First-principles data

Within r²SCAN, LaFe3 (Cmcm, no. 63) is found to have a maximum local moment m_max of 2.79 Bohr magnetons, a magnetization of 0.00 T, an unsigned degree of spin polarisation at E_F of 0.00 % and a lowest energy among non-FM spin configurations, referenced to FM of -5 meV per magnetic atom. LiCu7Mo3O16(ClO4) (P1, no. 1) was studied in HSE (remark: the magnetic order is undecided), where its maximum local moment m_max equals 0.75 Bohr magnetons, its magnetization equals 0.03 T and its lowest energy among non-FM spin configurations, referenced to FM equals -6.9 meV per magnetic atom. Y6V5SiO24 (I-4m2, no. 119) was studied in r2SCAN+U (remark: the magnetic order is undecided), where its maximum local moment m_max equals 0.18 Bohr magnetons, its magnetization equals 0.02 T and its lowest energy among non-FM spin configurations, referenced to FM equals 0.0 meV per magnetic atom. YFeGe2O7 (C2/m, no. 12) was studied in r2SCAN+U, where its maximum local moment m_max equals 4.01 Bohr magnetons, its magnetization equals 0.00 T and its lowest energy among non-FM spin configurations, referenced to FM equals -18 meV per magnetic atom. Within r²SCAN, Ru4Ta3O14 (P4_2/mnm, no. 136) is found to have a maximum local moment m_max of 0.58 Bohr magnetons, a magnetization of 0.00 T and an unsigned degree of spin polarisation at E_F of 0.00 %. Within r²SCAN, TaCrB2 (Cmcm, no. 63) is found to have a maximum local moment m_max of 1.00 Bohr magnetons, a magnetization of 0.00 T, an unsigned degree of spin polarisation at E_F of 0.00 % and a lowest energy among non-FM spin configurations, referenced to FM of -5 meV per magnetic atom. CoPd9 (P4/mmm, no. 123) was studied in r²SCAN, where its maximum local moment m_max equals 2.29 Bohr magnetons, its magnetization equals 0.43 T, its unsigned degree of spin polarisation at E_F equals 68 % and its lowest energy among non-FM spin configurations, referenced to FM equals 35 meV per magnetic atom. NaReO3 (P2_1/m, no. 11) was studied in HSE, where its maximum local moment m_max equals 0.39 Bohr magnetons and its magnetization equals 0.00 T. Within r²SCAN, GaTi4O3 (Cm, no. 8) (remark: the magnetic order is undecided) is found to have a maximum local moment m_max of 0.66 Bohr magnetons, a magnetization of 0.13 T and an unsigned degree of spin polarisation at E_F of 16 %. Ni8Al2Si (P4/mmm) was studied in r²SCAN (remark: the magnetic order is undecided), where its maximum local moment m_max equals 0.34 Bohr magnetons, its magnetization equals 0.00 T, its unsigned degree of spin polarisation at E_F equals 0.00 % and its lowest energy among non-FM spin configurations, referenced to FM equals -1 meV per magnetic atom. Cr2Mo3O12 (R-3, no. 148) was studied in r²SCAN, where its maximum local moment m_max equals 2.32 Bohr magnetons, its magnetization equals 0.00 T and its lowest energy among non-FM spin configurations, referenced to FM equals -17 meV per magnetic atom. Within HSE, Sc2V5O8 (Immm, no. 71) is found to have a maximum local moment m_max of 2.21 Bohr magnetons, a magnetization of 0.00 T and a lowest energy among non-FM spin configurations, referenced to FM of -265 meV per magnetic atom. Within r²SCAN, Cr4GeS8 (I-4m2, no. 119) is found to have a maximum local moment m_max of 2.57 Bohr magnetons, a magnetization of 0.00 T and a lowest energy among non-FM spin configurations, referenced to FM of -16.6 meV per magnetic atom. MgFeGe2O6 (R3) was studied in HSE, where its maximum local moment m_max equals 3.40 Bohr magnetons, its magnetization equals 0.00 T and its lowest energy among non-FM spin configurations, referenced to FM equals -2 meV per magnetic atom. Within r²SCAN, Gd2BeB2O7 (P-42_1m, no. 113) (remark: the magnetic order is undecided) is found to have a maximum local moment m_max of 6.86 Bohr magnetons, a magnetization of 0.00 T and a lowest energy among non-FM spin configurations, referenced to FM of -2 meV per magnetic atom. KGdO2 (R-3m) was studied in HSE, where its maximum local moment m_max equals 6.88 Bohr magnetons, its magnetization equals 0.00 T and its lowest energy among non-FM spin configurations, referenced to FM equals -2 meV per magnetic atom. TlGd9O14 (R3m, no. 160) was studied in r²SCAN, where its maximum local moment m_max equals 6.84 Bohr magnetons, its magnetization equals 0.00 T and its lowest energy among non-FM spin configurations, referenced to FM equals -4.7 meV per magnetic atom. Co2AgTe (P-3m1) was studied in r²SCAN, where its maximum local moment m_max equals 2.12 Bohr magnetons, its magnetization equals 0.00 T, its unsigned degree of spin polarisation at E_F equals 0.00 % and its lowest energy among non-FM spin configurations, referenced to FM equals -6 meV per magnetic atom. MnCo10Al9 (P21/m) was studied in r²SCAN (remark: the magnetic order is undecided), where its maximum local moment m_max equals 3.24 Bohr magnetons, its magnetization equals 0.00 T, its unsigned degree of spin polarisation at E_F equals 0.00 % and its lowest energy among non-FM spin configurations, referenced to FM equals -2 meV per magnetic atom. PdCrO4 (Pmn2_1, no. 31) was studied in r²SCAN (remark: the magnetic order is undecided), where its maximum local moment m_max equals 1.77 Bohr magnetons, its magnetization equals 0.00 T, its unsigned degree of spin polarisation at E_F equals 0.00 % and its lowest energy among non-FM spin configurations, referenced to FM equals -1.3 meV per magnetic atom. Experiment gives MnFeAl2 (alloy, Pm-3m) a saturation moment per atom of 0.4725 μB (5 K, vibrating sample magnetometry). Within r²SCAN, MnFeAl2 (I4/mmm) is found to have a maximum local moment m_max of 3.24 Bohr magnetons, a magnetization of 0.00 T, an unsigned degree of spin polarisation at E_F of 0.00 % and a lowest energy among non-FM spin configurations, referenced to FM of -30.3 meV per magnetic atom. MnFe6Co (P4/mmm, no. 123) was studied in r²SCAN, where its maximum local moment m_max equals 3.09 Bohr magnetons, its magnetization equals 0.00 T, its unsigned degree of spin polarisation at E_F equals 0.00 % and its lowest energy among non-FM spin configurations, referenced to FM equals -22 meV per magnetic atom. Within r²SCAN, GdSc14TiO24 (P1, no. 1) (remark: the magnetic order is undecided) is found to have a maximum local moment m_max of 6.82 Bohr magnetons, a magnetization of 0.15 T and a lowest energy among non-FM spin configurations, referenced to FM of -2 meV per magnetic atom. Within r2SCAN+rVV10, Ta3WSe8 (Cm, no. 8) (remark: the magnetic order is undecided) is found to have a maximum local moment m_max of 0.23 Bohr magnetons, a magnetization of 0.04 T, an unsigned degree of spin polarisation at E_F of 38 % and a lowest energy among non-FM spin configurations, referenced to FM of 0.0 meV per magnetic atom.